First-principles data

According to DFT-r2SCAN, a (001)-oriented surface of Ag-Al compound Ag2Al3 in C2/m (5.0 Å film) has a mean density of states in a window of roughly ±0.2 eV centred on E_F of 0.420 states/eV per atom.

According to DFT-PBEsol, FeTi2P2Cl2 in P1 (remark: doubtful: a missing or small moment may come from starting with too little spin, or none) has a mean density of states in a window of roughly ±0.4 eV centred on E_F of 0.743 states/eV per atom.

According to DFT-HSE06, a 2D slab of ordered Hf0.5Zr0.5Se0.75S1.25 has an ionisation energy of 6.54 eV.

According to DFT-PBEsol, Nb_{Mo} in ReO3-type MoO3 in Pm-3m (1 in 8) has a unit cell dimension a of 3.804 angstrom, an average of the 6 shortest interatomic distances from the doping site of 1.950 angstrom and a relative change in mean atomic volume of 1.293 %.

At the DFT (LDA) level, a (11-20)-oriented surface of GeC5 in P3m1 (5.5 Å film) shows an ionisation energy of 5.04 eV.

At the DFT-PBEsol level, N_{O} (site 4 of 4) in Na2HPO4 in P2_1 (1 in 16) shows a calculated largest gap near E_F of 3.088 eV and a calculated E_LUMO − E_HOMO of 0.603 eV.

At the PET-OMat-S (machine-learned potential) level, the Fe-Co-Pt-Ni compound Fe2Co3PtNi2 in Fmm2 shows a volume per atom of 11.7 Å³/atom.

According to r²SCAN+D3(BJ), a (0001)-oriented surface of Li-Ga compound Li3Ga2 in R-3m (18.4 Å film) has a mean density of states in a window of roughly ±0.2 eV centred on E_F of 0.328 states/eV per atom.

At the SevenNet-l3i5 (machine-learned potential) level, a (001)-oriented surface of rock-salt AgCl in Fm-3m (21.8 Å film) shows a surface energy of 0.11 J m-2.

According to PBE+D3, a (110)-oriented surface of Li-Au-Sn compound Li2AuSn in F-43m (4.6 Å film) has a mean density of states in a window of roughly ±0.2 eV centred on E_F of 0.380 states/eV per atom.

According to DFT-PBE, β-Nb2C in P-31m has a volume per atom of 14.3 Å³/atom.

In the lab, WMoS2Se2 (alloy, P63/mmc) shows an optical gap of 1.74 eV (nanostructure, UV-Vis absorbance). At the HSEsol level, a neutral Se-on-Mo antisite in WMoS2Se2 in P3m1 (under -1.5% of biaxial strain in the (0001) plane, 24-atom cell) (remark: doubtful) shows a calculated largest gap near E_F of 0.386 eV.

At the DFT-PBEsol level, molybdenum iron cobalt boride (Mo3Fe2CoB3) in Amm2 shows a mean density of states in a window of roughly ±0.4 eV centred on E_F of 0.712 states/eV per atom, a spin polarization near the Fermi level of 2.73 %, a max. atomic spin moment m_s of 1.161 μ_B and an enthalpy of mixing ΔH_mix from the P-62m end members MoFeB and MoCoB of -2.093 meV atom⁻¹.

At the PBE0@PBE level, a sheet of Sn2S3Se in Cm (1 layer) (remark: doubtful) shows an ionisation energy of 7.12 eV.

According to DFT (LDA), a (110)-oriented surface of Ti-Al compound TiAl4 in C2/m (9.0 Å film) has a calculated energy band gap of 0.00 eV.

According to rVV10, a 2D slab of orthorhombic GeS in Pnma (4 layers) has a mean NN distance of 2.477 angstrom, an out-of-plane distance between the outermost atoms of 18.80 angstrom and an average spacing between neighboring layers of 5.387 angstrom.